Calculated properties

WC run on orthorhombic Ca2Si (Pnma) (remark: doubtful: the gap is so narrow that the bands may be crossed or inverted) finished: calculated direct band gap = 0.138 eV [observed: band gap 0.9 eV (298 K, from conductivity slope or optical absorption edge, not stated which)]
r²SCAN+rVV10 run on Pb2ZnF6 (No. 139), under 7.5 GPa finished: mean atomic volume = 12.5 Å^3/atom
optB88-vdW run on ordered Ta0.5Nb0.5As (No. 44) finished: calculated band-gap energy = 0.00 eV
r2SCAN run on MgCdHg2Te4 (No. 25), -0.75% strain applied along the [001] axis finished: strain energy = 0.146 meV atom⁻¹, σ (uniaxial, tension positive) = -0.163 GPa
HSE03 run on MgO, sheet finished: electron affinity = 1.79 eV
r2SCAN run on NaMn4SbO7 (No. 36) finished: magnetic moment per atom = 0.00 Bohr magnetons per atom
PBEsol run on NiAl2 (P-3m1) finished: mean atomic volume = 13.5 Å^3/atom
PBEsol run on NbW2S6, isolated sheet, +2.4% uniaxial strain along the shortest lattice vector, other dimensions fixed finished: density of electronic states g(E) within roughly 0.2 eV on either side of the Fermi level = 0.304 states/eV per atom
PBEsol run on TiV3O8 (No. 10) finished: mean atomic volume = 9.8 Å^3/atom
PBEsol run on ordered Ba0.5Sr0.5O (No. 123), under 6 GPa (remark: without LO-TO splitting) finished: highest phonon wavenumber at q = 0 (without LO–TO splitting) = 319 cm-1
PBEsol run on 3R β-CuCNS (R3m) finished: cell length a = 3.761 Å, lattice constant c = 16.30 Å, crystallographic density Dx = 3.033 g/cc, ⟨dNN⟩ = 1.468 Å [observed: a = 3.857, c = 16.449 Å (3-layer polytype, powder X-ray diffraction); CuCNS (phase not stated): density 2.85 g/cm³ (288 to 298 K)]
LDA run on RbLiCu2Te2 (No. 164) finished: conduction-band effective mass = 0.10 m_e
r2SCAN run on Pb3HfTi2O9 (No. 65) finished: formation enthalpy = -2.65 eV per atom
MACE-MPA-0 (machine-learned potential) run on GeC2O6 (No. 5) finished: compression modulus = 118 GPa
optB88-vdW run on rhombohedral molybdenum disulphide, under 6 GPa finished: mean atomic volume = 16.7 Å^3/atom [observed: MoS2 (R3m) at ambient pressure: volume 17.73 Å³/atom (diffraction)]
LAK run on SnSi2 (Fm-3m) finished: formation enthalpy = 1.11 eV per atom